DFT results

Task: estimate the rev-vdW-DF2 result for Al₂GaN₃ (#9) (remark: doubtful: it includes the strain energy of another functional's geometry).
Answer: formation energy -1.3 eV/atom

Q: What does DFT (PBEsol) give for a P substitutional on N (site 2 of 2) in hexagonal Ta₂N (#162) (1 in every 9 substituted)?
A: The mean density of states in a window of roughly ±0.4 eV centred on EF is 0.394 states/eV per atom.

Task: estimate the DFT (r2SCAN) result for AlCuSTe (#40).
Answer: formation energy -0.6 eV/atom

Task: estimate the DFT (PBEsol) result for an UPS(100) slab (#129) (d_slab = 11.1 Å).
Answer: calculated electronic band gap 0.0 eV
In experiments on bulk UPS (P4/nmm), the band gap is 0 eV (metallic, no gap).

Task: estimate the r2SCAN+D3(BJ) result for a sheet of V2CAs2 (R-3m) (2 layers).
Answer: work function φ 5.2 eV

Q: What does optB88-vdW give for the (001) surface of Sr2P (Fd-3m) (12.5 Å film) (remark: doubtful: it includes the strain energy of another functional's geometry)?
A: The surface formation energy is 0.6 J/m^2.

Task: estimate the DFT (PBEsol) result for a Pd substitutional on Ag (next to 8 Ag and 4 Ga) in SnGaAg₆ (#123) (1 in every 24 substituted).
Answer: mean density of states in a window of roughly ±0.4 eV centred on EF 0.305 states/eV per atom

Q: What does rVV10 give for a neutral S interstitial in SnNbS₂Se₂ (#164) (24-atom supercell)?
A: The mean density of states in a window of roughly ±0.4 eV centred on EF is 0.311 states/eV per atom.